- cubic ZnSO4 in F-43m, cubic, at a pressure of 1.5 GPa: GGA-PBEsol lowest Γ-point phonon frequency excluding acoustic modes (imaginary reported as negative) -138.8 cm^-1
- GaAl2NP2 in Imm2: PET-OMAD-S (machine-learned potential) lowest Γ-point phonon frequency excluding acoustic modes (imaginary reported as negative) 130.6 cm^-1
- Sb2Se2Te in R-3m, +1% biaxial strain in the (0001) plane: PET-OMat-S+D3(BJ) (machine-learned potential) lowest Γ-point phonon frequency excluding acoustic modes (imaginary reported as negative) 59.49 cm^-1
- orthorhombic SrCu2O3 in Cmmm, orthorhombic: PET-OMat-S (machine-learned potential) lowest Γ-point phonon frequency excluding acoustic modes (imaginary reported as negative) 78.17 cm^-1
- rhombohedral ordered K0.5Li0.5Ta0.5Nb0.5O3 in R3, rhombohedral: SevenNet-l3i5+D3(BJ) (machine-learned potential) lowest Γ-point phonon frequency excluding acoustic modes (imaginary reported as negative) 124.3 cm^-1
- zinc-blende MnN in F-43m, +1% biaxial strain in the (110) plane: r²SCAN lowest Γ-point phonon frequency excluding acoustic modes (imaginary reported as negative) 506.1 cm^-1
- CdF2, sheet: PBEsol+D3 lowest Γ-point phonon frequency excluding acoustic modes (imaginary reported as negative) 260.8 cm^-1
- stannite Cu2CdSnSe4, (001) plane strained biaxially by -0.8%: GGA-PBEsol lowest Γ-point phonon frequency excluding acoustic modes (imaginary reported as negative) 45.25 cm^-1
- cubic ordered CuI0.25Cl0.75 in P-43m, cubic, -3% equibiaxial strain in (111), other strain components zero: GFN1-xTB (tight binding) lowest Γ-point phonon frequency excluding acoustic modes (imaginary reported as negative) 50.04 cm^-1
- trigonal In3Ga2AlP6 in P3m1, trigonal: PET-OMat-S+D3(BJ) (machine-learned potential) lowest Γ-point phonon frequency excluding acoustic modes (imaginary reported as negative) 36.11 cm^-1
- tetrataenite (NiFe), -4.5% equibiaxial strain in (001), other strain components zero: PET-OMat-S (machine-learned potential) lowest Γ-point phonon frequency excluding acoustic modes (imaginary reported as negative) 236.9 cm^-1
- 2H delafossite AgAlO2: GGA-PBEsol lowest Γ-point phonon frequency excluding acoustic modes (imaginary reported as negative) 48.59 cm^-1, mean high-frequency relative permittivity 5.950, long-wavelength index of refraction (isotropic average) 2.439, ne − no -0.174
- orthorhombic Zn6SeTe5 in Cmmm, orthorhombic: PET-MAD-S 1.6 (machine-learned potential) lowest Γ-point phonon frequency excluding acoustic modes (imaginary reported as negative) -89.72 cm^-1
- TiSe2, sheet: SevenNet-0 (machine-learned potential) lowest Γ-point phonon frequency excluding acoustic modes (imaginary reported as negative) 98.92 cm^-1
- tetragonal Zr2CN in P4/mmm, tetragonal, under uniaxial strain of +3% in the [001] direction, other dimensions fixed: MACE-MPA-0 (machine-learned potential) lowest Γ-point phonon frequency excluding acoustic modes (imaginary reported as negative) 167.3 cm^-1
- rhombohedral KO3Br in R3m, rhombohedral: GGA-PBE lowest Γ-point phonon frequency excluding acoustic modes (imaginary reported as negative) 66.84 cm^-1, mean high-frequency relative permittivity 2.721, long-wavelength index of refraction (isotropic average) 1.650, ne − no -0.141; vs lab value: refractive index = 1.678 (powder, at 589 nm, in the basal plane, grain immersion)